formula & symmetry & case & method & remark & net spin moment [μB per atom] & measured \\
\hline
VIn3O4Cl4 & Fmm2 & - & LDA+U & - & 0.17 & - \\
NiMg3O4 & Pm-3m, No. 221 & +3% strain along [110], no Poisson relaxation & DD-RSH-CAM & - & 0.00 & - \\
BiRh2Mn2Sb & P-4m2, No. 115 & - & PBEsol & - & 1.12 & - \\
MnCd3Te4 & P-43m & - & PBEsol & not the ground state & 0.62 & - \\
PtRhFeV & Pmmm, No. 47 & - & PBEsol & doubtful & 0.42 & - \\
Ru2YMg2 & I4/mmm, No. 139 & - & HSE06 & - & 0.48 & - \\
InFeZr2 & P4/mmm, No. 123 & - & HSE06 & doubtful: it relaxed to a cell whose proportions differ from the given one's by over 8% & 0.25 & - \\
SnGdN & P4/nmm, No. 129 & - & r²SCAN & - & 2.18 & - \\
cubic perovskite strontium ferrate(IV) & - & - & rSCAN & - & 0.77 & saturation moment per atom 0.7 μB (in a saturating field, 4 K, pulsed-field magnetization along [111]) \\
Au2Mn & I4/mmm, No. 139 & - & LDA & - & 1.26 & saturation moment per atom 1.16 μB (in a saturating field, field-induced ferromagnetic state, above 20 kOe) \\
GaCo2Ru & Fm-3m, No. 225 & - & WC & - & 1.05 & - \\
Mg2Co3In & Cmmm & on the lattice of Mg2Rh3In & optB88-vdW & - & 0.10 & - \\
CrBa2O4 & I4/mmm, No. 139 & same cell size and shape as Ba2MoO4 & r²SCAN & - & 0.29 & - \\
PbCoFeCr & F-43m, No. 216 & - & PBEsol & - & 0.77 & - \\
OsMn2Si & Pmmm, No. 47 & - & PBEsol & doubtful & 0.50 & - \\
FeMn2Si & P4/mmm, No. 123 & same cell size and shape as Mn2FeZn & vdW-DF-cx & - & 1.19 & - \\
VNa3H6 & R-3, No. 148 & - & LDA & - & 0.20 & - \\
Mn2NbZr & P4/mmm, No. 123 & - & r2SCAN+SOC & - & 0.14 & - \\
H4FeO2Br2 & C2/m, No. 12 & - & HLE16 & - & 0.44 & - \\
NiPd4 & Immm, No. 71 & same cell size and shape as Rh4Ni & PBEsol & - & 0.42 & - \\
ScGdO2 & R-3m, No. 166 & under an applied pressure of 12 GPa & HSE06 & - & 1.75 & - \\
BiRu2Mn & Fm-3m, No. 225 & - & r²SCAN & - & 1.04 & - \\
HfMnSb2 & P-3m1, No. 164 & - & PBEsol & - & 0.80 & - \\
Fe3Mn & Pm-3m, No. 221 & - & HSE06 & - & 3.27 & - \\